| compound | symmetry | system | measured | method | remark | result |
|---|---|---|---|---|---|---|
| ScRh3Ge2 | Imma, #74 | - | - | r²SCAN, harmonic | - | lowest optical phonon at Γ (negative if imaginary) by r2SCAN 38 cm⁻¹; highest phonon at Γ without the LO shift by r2SCAN 308 cm⁻¹; lowest phonon among the waves that double the cell (negative if imaginary) by r2SCAN -20 cm⁻¹; most imaginary phonon (negative, or 0 if there is none) by r2SCAN -20 cm⁻¹; top of the phonon spectrum by r2SCAN 329 cm⁻¹ |
| half-Heusler ScNiSb | F-43m | elements: metals | - | DFT-r2SCAN | - | energy of the cheapest swap of two unlike atoms 6.48 eV |
| silver aluminium sulfide | P-4m2, #115 | - | AgAlS2 (I-42d): band gap 3.13 eV (single crystal, room-temperature gap) | DFT-HSE06 | - | calculated least direct gap 2.73 eV |
| V6Ni20ZnGa | P21/m, #11 | (001) face | - | DFT-r2SCAN | - | surface energy 2.01 J/m² |
| AuTa16Mo7O48 | P-1, #2 | - | - | r²SCAN+U | - | shear modulus 81 GPa; Young's modulus 210 GPa |
| NaSm63 | Fm-3m, #225 | non-spin-polarized | - | DFT-r2SCAN | - | density 7.26 g/cm³; states at Fermi level 1.233 per eV per atom |
| TaMo2Sb | P4/nmm, #129 | - | - | DFT-r2SCAN | - | density 10.70 g/cm³; energy above competing phases 144 meV/atom; cohesive energy 5.41 eV/atom; states at Fermi level 0.64 per eV per atom |
| VSbO5 | P41212, #92 | - | - | r²SCAN+U | - | net moment 0.00 μB per atom |
| CsAcTa2O7 | P4/mmm, #123 | - | - | DFT-HSE06 | - | calculated least direct gap 4.16 eV; calculated band gap with spin-orbit coupling 3.86 eV |
| Ba2PdGa | P21/m, #11 | - | - | DFT-r2SCAN | - | net moment 0.00 μB per atom |
| Ca2GdTaO6 | P21 | - | - | DFT-r2SCAN | - | shear modulus 69 GPa; Young's modulus 179 GPa |
| niobium indium carbide MAX phase | - | (0001) face | - | DFT-r2SCAN | on the Nb side of (0001), with the saddle 0.45 eV below the gas | barrier to splitting gaseous H2O in r2SCAN 0.00 eV |